Sr2ZrTiO6 (I4/m), (100) surface, 5.6 Å film
functional: GGA-PBEsol
IP: 5.42 eV

CoNi<sub>3</sub>B<sub>2</sub> (Fmm2, #42)
functional: PET-OMat-S (machine-learned potential)
arithmetic mean of the Voigt and Reuss shear moduli: 101.0 GPa
modulus of elasticity (Hill average): 268.0 GPa
VRH Poisson's ratio: 0.326
polycrystalline P-wave velocity: 6.917 km s⁻¹
polycrystalline transverse sound velocity: 3.515 km s⁻¹
θ<sub>D</sub>^el: 570.6 K

PdZnAl4 (R-3m), neutral Pd vacancy, 24-atom cell
functional: WC
density of electronic states g(E) within roughly 0.4 eV on either side of the Fermi level: 0.332 states/eV per atom

PtPdSi<sub>2</sub> (P2<sub>1</sub>/m, #11), indium replacing silicon (In<sub>Si</sub>) (site 1 of 2), 1 in every 16, with -3% equibiaxial strain parallel to (010) in the ordered crystal's frame
functional: GGA-PBEsol
lattice parameter a: 5.376 Å
b-axis lattice constant: 3.731 Å
lattice parameter c: 5.799 Å
average nearest-neighbor distance at the 8-coordinate dopant site: 2.705 Å
change in cell volume per atom: 1.237 %

β-GaS (P6<sub>3</sub>/mmc, #194), arsenic replacing sulfur (As<sub>S</sub>), 1-in-16 replacement
functional: r2SCAN+D3(BJ)
M<sub>tot</sub> per cell: 0.938 Bohr magnetons
highest spin magnetic moment among all atomic sites: 0.205 Bohr magnetons

Bi<sub>2</sub>Sb<sub>2</sub>SeTe<sub>5</sub>, sheet
functional: r2SCAN+rVV10
EA: 4.37 eV

ZrTiSe<sub>4</sub>, chlorine replacing selenium (Cl<sub>Se</sub>) (next to 2 Ti and 1 Zr) in a sheet, 1-in-24 replacement
functional: r²SCAN
substitution energy E<sub>sub</sub>: -0.99 eV

omega-phase Ti
functional: GGA-PBE
density of electronic states g(E) within roughly 0.2 eV on either side of the Fermi level: 0.977 states/eV per atom
mean carrier speed at the Fermi energy: 2.205 10⁵ m/s

Mg<sub>3</sub>Se<sub>2</sub>S (Cmc2<sub>1</sub>, #36)
functional: LDA
conduction-band effective mass: 0.20 m₀

InGa<sub>2</sub>N<sub>3</sub> (P6<sub>3</sub>mc, #186), manganese replacing gallium (Mn<sub>Ga</sub>) (site 1 of 2), 1-in-12 replacement
functional: GGA-PBE
substitution energy E<sub>sub</sub>: 1.27 eV

Mg4ZnO5 (I4/m)
functional: GGA-PBEsol
remark: doubtful
m<sub>h</sub>* (harmonic average over directions): 2.381 m₀

SnSi<sub>3</sub>O<sub>8</sub> (Immm, #71), neutral silicon-site vacancy (V<sub>Si</sub>) (site 1 of 2), 48-site supercell
functional: AM05
remark: doubtful: the moment doesn't fit the electron count, so bands are partly filled on this k-mesh
M<sub>tot</sub> per cell: 3.052 Bohr magnetons
highest spin magnetic moment among all atomic sites: 0.364 Bohr magnetons

CsRbClI (P4mm), neutral Cl vacancy, 32-atom cell
functional: r²SCAN
theoretical widest band gap in the vicinity of the Fermi level: 3.994 eV
theoretical occupied-unoccupied gap: 0.247 eV

Co<sub>3</sub>Se<sub>4</sub>, (001) film, approx. thickness 11 Å, Te instead of the outermost Se
functional: r²SCAN
density of electronic states g(E) within roughly 0.2 eV on either side of the Fermi level: 0.813 states/eV per atom

Al3Se2S, sheet
functional: GGA-PBE
average nearest-neighbor distance: 2.401 Å
thickness between the outermost atoms: 5.027 Å
lattice parameter a: 3.711 Å
b-axis lattice constant: 19.26 Å
average distance between Al and its 4 nearest neighbours: 2.466 Å

Al3GaSb2As2 (Cmm2)
functional: GGA-PBEsol
m<sub>h</sub>* (harmonic average over directions): 0.140 m₀
arithmetic mean of the Voigt and Reuss shear moduli: 33.81 GPa
modulus of elasticity (Hill average): 85.63 GPa
highest phonon frequency at q = 0 for the cell used in the calculation: 353.0 cm-1
mixing energy relative to Al<sub>3</sub>GaSb<sub>4</sub> and Al<sub>3</sub>GaAs<sub>4</sub> in the P-43m structure: 32.60 meV atom⁻¹

BiCuSeO (P4/nmm, #129), (100) facet, 5.8 Å thick film
functional: GGA-PBEsol
work function φ: 4.05 eV

WAlN<sub>2</sub> (P3m1, #156), (11-20) facet, 8.9 Å thick film
functional: GGA-PBEsol
density of electronic states g(E) within roughly 0.2 eV on either side of the Fermi level: 0.283 states/eV per atom

B2 RhAl, (110) facet, 4.2 Å thick film
functional: GGA-PBE
theoretical bandgap energy: 0.00 eV

HfZrAs<sub>4</sub> (Pmn2<sub>1</sub>, #31), (100) facet, 7.3 Å thick film
functional: vdW-DF-C09
work function φ: 4.43 eV

La2Pd2Pt2Ga3Al3 (P-3m1)
functional: GGA-PBEsol
crystal density: 8.954 g/cm3
average nearest-neighbor distance: 2.694 Å
lattice parameter a: 5.448 Å
lattice parameter c: 8.449 Å
average distance between Pd and its 6 nearest neighbours: 2.634 Å
average distance between Pt and its 6 nearest neighbours: 2.634 Å

OsCoSb<sub>4</sub> (P2/m, #10), (110) facet, 8.5 Å thick film
functional: GGA-PBE
work function φ: 4.51 eV

NbSSe (R3m, #160), sheet, layer count 2
functional: WC
density of electronic states g(E) within roughly 0.2 eV on either side of the Fermi level: 0.893 states/eV per atom

NiAs-type VP
functional: GGA-PBE
density of electronic states g(E) within roughly 0.2 eV on either side of the Fermi level: 0.610 states/eV per atom
mean carrier speed at the Fermi energy: 2.556 10⁵ m/s

simple cubic Ge, neutral interstitial boron atom (B<sub>i</sub>), 32-atom simulation cell, with respect to the elemental phases
functional: PET-MAD-S 1.6 (machine-learned potential)
defect formation enthalpy ΔH<sub>f</sub>: 1.96 eV

Si<sub>3</sub>Ge<sub>3</sub>N<sub>8</sub> (R3, #146), neutral nitrogen-site vacancy (V<sub>N</sub>) (next to 3 Ge), 28-site supercell
functional: PBE+D3
M<sub>tot</sub> per cell: 0.948 Bohr magnetons
highest spin magnetic moment among all atomic sites: 0.116 Bohr magnetons

AgTlSe<sub>2</sub> (R3m, #160)
functional: PET-OMat-S (machine-learned potential)
volume: 30.4 Å³ per atom
expt.: AgTlSe2 (P-31m): volume = 28.01 Å³/atom (diffraction)

SnSiGeO<sub>6</sub> (P1, #1)
functional: GGA-PBE
average distance between Ge and its 4 nearest neighbours: 1.765 Å

InGaPSb (R3m), neutral Sb vacancy (next to 1 Ga and 3 In), 32-atom cell
functional: r²SCAN
remark: doubtful
M<sub>tot</sub> per cell: 0.333 Bohr magnetons
highest spin magnetic moment among all atomic sites: 0.022 Bohr magnetons

NbVAsP (Imm2), (100) surface, 5.0 Å film
functional: GGA-PBE
density of electronic states g(E) within roughly 0.2 eV on either side of the Fermi level: 0.731 states/eV per atom

Zn<sub>2</sub>Al<sub>5</sub> (C2/m, #12), (100) facet, 9.4 Å thick film
functional: rSCAN
density of electronic states g(E) within roughly 0.2 eV on either side of the Fermi level: 0.402 states/eV per atom

InPS<sub>4</sub> (I-4, #82), neutral sulfur self-interstitial (S<sub>i</sub>), 30-site supercell
functional: r2SCAN+D3(BJ)-ATM
theoretical widest band gap in the vicinity of the Fermi level: 2.114 eV
theoretical occupied-unoccupied gap: 2.114 eV
expt.: undoped InPS4 (I-4): band gap = 3.44 eV